Calculated properties

Within rMS-RPBEl, Ag3TaSe2Te2 (Cmm2) (remark: doubtful: it includes the strain energy of another functional's geometry) is found to have a formation energy of -0.33 eV per atom.

Within r²SCAN+SOC, the La-Cu-Al compound La2CuAl3 (Cm) is found to have a DOS within ~0.2 eV of EF of 0.414 states/eV per atom.

D022 TaAl3 (I4/mmm) was studied in LDA, where its lowest optical-branch frequency at the BZ center (negative for an imaginary mode) equals 162.0 cm^-1.

Within optB86b-vdW, the palladium selenide PdSe2 (Pbca) (+2% uniaxial strain along [100]) is found to have a volume of 20.2 A^3/atom. Measurements on unstrained PdSe2 (Pbca) find a volume of 21.20 Å³/atom (diffraction).

the silver indium telluride AgInTe2 (R3m) was studied in LDA, where its DOS within ~0.2 eV of EF equals 0.194 states/eV per atom and its average vF equals 3.452 10⁵ m/s.

O1-NiO2 (-0.75% uniaxial strain along [1-100]) was studied in HSE06+D3(BJ), where its theoretical Eg equals 2.36 eV.

LaHAt2 (P63/mmc) was studied in DSH, where its theoretical Eg equals 4.18 eV.

HgZn3SeTe3 (R3m) was studied in LDA (remark: doubtful: it includes the strain energy of another functional's geometry), where its formation energy equals -0.34 eV per atom.